Simulation summary

As measured, unstrained TiN (Fm-3m) has a volume of 9.51 Å³/atom (diffraction). According to PET-MAD-S 1.6 (machine-learned potential), titanium mononitride (+0.8% strain applied along the [001] axis) has a volume per atom of 9.6 Å^3/atom.
According to rev-vdW-DF2, lead metaantimonate [#162] has a me* of 0.39 m_e.